We ran DFT-r2SCAN on VWSi$_{4}$ in Cmmm and found that its theoretical band gap is 0.00 eV.
When W3MoS6O2 in Cm is calculated with HSE03, the theoretical band gap is 1.24 eV.
We ran PBE0@PBE on CaBaHfZrO6 in Pm and found that its theoretical band gap is 6.09 eV.
We ran DFT-PBE on the (100) surface of NaMgF3 in Pnma (11.0 Å film) and found that its theoretical band gap is 5.97 eV.
As measured, In0.5Al0.5N (alloy, wurtzite, P63mc) has an optical gap of 2.56 eV (film, sputtered on sapphire, degenerate n-type 10^20-10^21 cm-3, Burstein-Moss shifted). We ran HSE06@PBE on an ordered In$_{0.5}$Al$_{0.5}$N(11$\bar{2}$0) slab in P3m1 (5.0 Å film) and found that its theoretical band gap is 1.79 eV.
We ran DFT-PBEsol on MgY$_{2}$C$_{2}$ in P$\bar{6}$m2 and found that its theoretical band gap is 0.00 eV.
When WMoO6 in Pm is calculated with rev-vdW-DF2, the theoretical band gap is 1.36 eV.
Experimentally, GaAs0.5Sb0.5 (alloy, F-43m) has a band gap of 0.81 eV. We ran DFT-PBEsol on CuPt-ordered Ga2AsSb in R3m and found that its theoretical band gap is 0.00 eV.
When an InGaNAs(11$\bar{2}$0) slab in P3m1 (5.7 Å film) is calculated with DFT (LDA), the theoretical band gap is 0.34 eV.
We ran DFT-HSE06 on TiSi2O6 in C2 and found that its theoretical band gap is 6.03 eV.
We ran DFT-PBEsol on NbW$_{3}$Si$_{3}$Ge in Pmm2 and found that its theoretical band gap is 0.00 eV.
When PbCdTe$_{2}$ in R$\bar{3}$m is calculated with AM05, the theoretical band gap is 0.00 eV.
When a Mg$_{2}$Sb$_{3}$(11$\bar{2}$0) slab in P$\bar{3}$m1 (4.8 Å film) is calculated with DFT-r2SCAN, the theoretical band gap is 0.00 eV.
We ran HSE06@PBE on ordered BiSbSe$_{0.5}$Te$_{2.5}$ in Cm (remark: doubtful: the step to a band edge, which was taken from another method's bands, may not hold here) and found that its theoretical band gap is 0.00 eV.
Measurements on SnSSe (alloy, P-3m1) find a band gap of 1.59 eV (nanostructure, diffuse reflectance). We ran HSE06@PBE on a nanosheet of SnSSe in P6$_{3}$mc (4 layers) and found that its theoretical band gap is 1.07 eV.
We ran HSE06@PBE on W4Se7S in R3m and found that its theoretical band gap is 1.45 eV.
We ran DFT-PBEsol on Al$_{4}$AsP$_{3}$O$_{16}$ in I$\bar{4}$ and found that its theoretical band gap is 4.74 eV.
When ordered Cd$_{0.75}$Zn$_{0.25}$Se in Amm2 is calculated with DFT-PBEsol, the theoretical band gap is 0.52 eV.
When ScCdGaC$_{2}$ in P$\bar{4}$m2 is calculated with PBEsol0, the theoretical band gap is 1.64 eV.
We ran AM05 on a KInTe$_{2}$(101) slab in I4/mcm (8.5 Å film) and found that its theoretical band gap is 1.34 eV.
We ran HSE06@PBE on ordered Ge$_{0.5}$Si$_{0.5}$O$_{2}$ in C2 and found that its theoretical band gap is 6.02 eV.
When a BaSrHgAs$_{2}$(11$\bar{2}$0) slab in P3m1 (4.6 Å film) is calculated with DFT-PBEsol, the theoretical band gap is 0.74 eV.
When a Te$_{2}$GeO$_{6}$(010) slab in P2$_{1}$/c (10.3 Å film) is calculated with HSE06@PBE, the theoretical band gap is 3.97 eV.
We ran HSE06@PBE on a nanosheet of SnPt$_{2}$S$_{2}$Se$_{4}$ in C2 (2 layers) and found that its theoretical band gap is 1.93 eV.